compound & symmetry & case & method & remark & result & measured \\
\hline
anatase HfO2 & I41/amd & (100) surface, 4.0 Å film & DFT-PBE & - & ionization potential 7.09 eV & - \\
SnSiO$_4$ & Cmmm, orthorhombic & neutral interstitial O (O$_\text{i}$), 24-atom cell, from the pure elements & DFT-PBEsol & - & defect formation energy 1.74 eV & - \\
C11b Cr2Al & I4/mmm & - & DFT-r2SCAN & - & energy of formation 0.03 eV per atom & formation enthalpy = -32.7 kJ/mol (C11) \\
YAu4Ag & F-43m & In substituting for Au, 1 in 16 & SCAN & - & density of states within about 0.4 eV of the Fermi level 0.426 states/eV per atom & - \\
Sc2InN3 & P-3m1 & (10-10) surface, 5.6 Å film & RPBE & doubtful: it includes the strain energy of another functional's geometry & surface energy 2.58 J/m² & - \\
AgAl(11$\bar{2}$0) slab & R$\bar{3}$m, rhombohedral & 10.2 Å film & WC & doubtful: it includes the strain energy of another functional's geometry & surface energy 1.01 J/m² & - \\
bcc potassium metal(001) slab & - & 7.8 Å film & WC & - & work function 2.13 eV & K (Im-3m): work function = 2.3 eV (approximate) \\
CsNa$_2$BO$_3$ & - & (100) thin film, about 9 Å thick & DFT-PBE & - & electron affinity 2.31 eV & - \\
In4AlP2As3 & R3m & (11-20) surface, 4.2 Å film & PET-OMat-S (machine-learned potential) & - & surface energy 0.40 J/m² & - \\
SnSiGe$_2$(11$\bar{2}$0) slab & R3m, rhombohedral & 8.2 Å film, hydrogen-capped & PBE+D3(BJ) & doubtful: it includes the strain energy of another functional's geometry & surface energy relative to the bulk and H2 molecules 0.364 J/m² & - \\
Bi2Sb4Te9 & P-1 & I substituting for Te (site 3 of 5), 1 in 18 & PBE+D3(BJ) & - & substitution energy -0.21 eV & - \\
Mg$_2$ZnO$_3$ & C2/m, monoclinic & Au incorporated on the Mg sublattice (AuMg) (site 1 of 2), 1 in 12 & DFT-PBEsol & - & lattice constant a 9.967 Å; lattice constant b 2.988 Å; lattice constant c 8.746 Å; mean distance from the doped site to its 6 nearest neighbours 2.279 Å; change in volume per atom 2.941 % & - \\
eta2-AlCu & C2/m & Zn substituting for Cu (site 2 of 3), 6.67% Zn & DFT-r2SCAN & - & density of states within about 0.4 eV of the Fermi level 0.206 states/eV per atom & - \\
InAlSb$_2$(11$\bar{2}$0) slab & P3m1, trigonal & 6.7 Å film & DFT-r2SCAN & - & ionization potential 5.19 eV & - \\
HgGeSe$_2$(100) slab & Pmn2$_1$, orthorhombic & 7.8 Å film & DFT-PBEsol & - & computed smallest direct gap 0.491 eV & - \\
Cd$_3$Hg$_3$Se$_2$STe$_3$ & Cm, monoclinic & - & DFT-PBEsol & - & computed gap between filled and empty levels 0.000 eV & - \\
PbMgSe2 & R-3m & - & DFT-PBEsol & - & energy of formation -0.87 eV per atom & - \\
Pb2SSe & P2/m & (110) surface, 7.4 Å film & DFT-PBEsol & - & surface energy 0.44 J/m² & - \\
Sc$_2$Ge$_2$S$_5$ & P$\bar{3}$m1, trigonal & two-dimensional crystal, 1 layer & rev-vdW-DF2 & - & ionization potential 6.29 eV & - \\
Li3TlSe3 & Pm-3m & - & revPBE & - & energy of formation -0.72 eV per atom & - \\
Sc4MgZnO8 & F-43m & - & MACE-MPA-0 (machine-learned potential) & - & transverse speed of sound in a polycrystal 4.272 km/s; elastic Debye temperature 616.0 K & - \\
SnSi$_3$Ge$_4$ & P3m1, trigonal & Bi incorporated on the Sn sublattice (BiSn), 1 in 4 & DFT (LDA) & - & density of states within about 0.4 eV of the Fermi level 0.131 states/eV per atom & - \\
copper gallium disulfide & R$\bar{3}$m, rhombohedral & neutral Ga monovacancy (VGa), 28-atom cell & DFT-r2SCAN & - & density of states within about 0.4 eV of the Fermi level 0.430 states/eV per atom & - \\
Mg4GeSiO8 & P3m1 & neutral O vacancy (site 4 of 4), 28-atom cell & PBE0@PBE & - & computed widest gap near the Fermi level 4.707 eV; computed gap between filled and empty levels 4.707 eV & - \\
Ge$_2$SiC(11$\bar{2}$0) slab & P3m1, trigonal & 7.2 Å film & DFT-PBE & - & electron affinity 4.50 eV & - \\
SrCu$_2$O$_2$ & I4$_1$/amd, tetragonal & N incorporated on the O sublattice (NO), 12.5% N & PBEsol0 & doubtful & computed widest gap near the Fermi level 1.811 eV & SrCu2O2 (I41/amd): optical gap = 3.34 eV (at an unstated temperature, by spectroscopic ellipsometry, on a polycrystal) \\
Sn$_2$Si$_3$Ge$_5$ & Cm, monoclinic & neutral Ge-on-Si antisite defect (GeSi) (site 1 of 2), 30-atom cell & DFT-PBEsol & - & computed gap between filled and empty levels 0.038 eV & - \\
In2Al3As5 & Cm & neutral In vacancy, 30-atom cell & PBEsol+D3(BJ) & doubtful & net spin moment of the cell 0.423 μB; largest spin moment on one atom 0.115 μB & - \\
vanadium dioxide & - & (100) thin film, about 11 Å thick, with Se for the outermost O & DFT-PBE & - & net moment 0.34 μB per atom & - \\
Li$_2$TaNbO$_6$ & R3, rhombohedral & - & PET-OMat-S+D3(BJ) (machine-learned potential) & - & volume 10.6 Å³ per atom & - \\
SnSSe & P3m1, trigonal & Bi incorporated on the Sn sublattice (BiSn) (next to 6 S), 1 in 8 & DFT (LDA) & doubtful & net spin moment of the cell 0.000 μB; largest spin moment on one atom 0.000 μB & - \\
2H-barium cobaltite & - & Sr incorporated on the Ba sublattice (SrBa), 25% Sr & DFT (LDA) & doubtful: the cells may differ in a second way, such as a distortion that only some of them made, so their differences needn't come from the stated change & density of states within about 0.4 eV of the Fermi level 0.450 states/eV per atom & - \\